Within BEEF-vdW, RhIr2Ta3Zr6 (Cmmm, No. 65) is found to have a calculated band gap of 0.00 eV.

Bi2Te2O7 (C2/m, No. 12) was studied in DD-r2SCANH+SOC, where its calculated band gap equals 4.26 eV.

Within hybrid DFT (HSE06), Hg2SeTe (P3m1) is found to have a calculated band gap of 0.00 eV.

Within DFT (LDA), Y4Se3SCl4 (Fmm2, No. 42) is found to have a calculated band gap of 2.28 eV.

Te2SeSO8 (Cm, No. 8) was studied in hybrid DFT (HSE06), where its calculated band gap equals 4.22 eV.

BiAuS2 (R-3m, No. 166) (ε_biax = -0.75% in the (0001) plane) was studied in WC, where its calculated band gap equals 0.72 eV.

Experiment gives InAgO2 (R-3m) an optical gap of 2.1 eV (from a Tauc plot, at an unstated temperature, by diffuse reflectance, on a powder). Within GW (G₀W₀@r2SCAN), 3R-InAgO2 is found to have a calculated band gap of 1.74 eV.

When TaN (ε, hexagonal, P-62m) at ambient pressure is measured, the band gap is 0 eV (a metal, no gap). Within vdW-DF3-opt2, ε-TaN (P-62m, No. 189) (pressurized to 2 GPa) is found to have a calculated band gap of 0.00 eV.

Measurements on CuSiO3 (dehydrated dioptase, R-3) find a band gap of 3.52 eV (powder, 300 K, UV-VIS reflectance). Within PBEsol+DMFT, CuSiO3 (Pmma) (remark: not the ground state) is found to have a calculated band gap of 3.92 eV.

Within HSE03, ordered BeSn0.5Ge0.5PAs (C2, No. 5) is found to have a calculated band gap of 1.17 eV.

Within evGW0@r2SCAN, TiSi2C3 (P3m1, No. 156) (with the lattice vectors of TaSi2C3) is found to have a calculated band gap of 1.97 eV.

Within hybrid DFT (HSE06), TiTaSi2 (Pmn21, No. 31) is found to have a calculated band gap of 0.00 eV.

Within hybrid DFT (HSE06), C40 MoSi2 is found to have a calculated band gap of 0.54 eV.

AgNa4I5 (Immm, No. 71) was studied in hybrid DFT (HSE06), where its calculated band gap equals 3.46 eV.

Within hybrid DFT (HSE06), CdSnZn2Te4 (I-4) (-0.75% uniaxial strain along [001]) is found to have a calculated band gap of 0.90 eV.

Within MN12-SX, Bi3AgS6 (P-1, No. 2) (+1.6% uniaxial deformation along [010], cell otherwise fixed) is found to have a calculated band gap of 0.00 eV.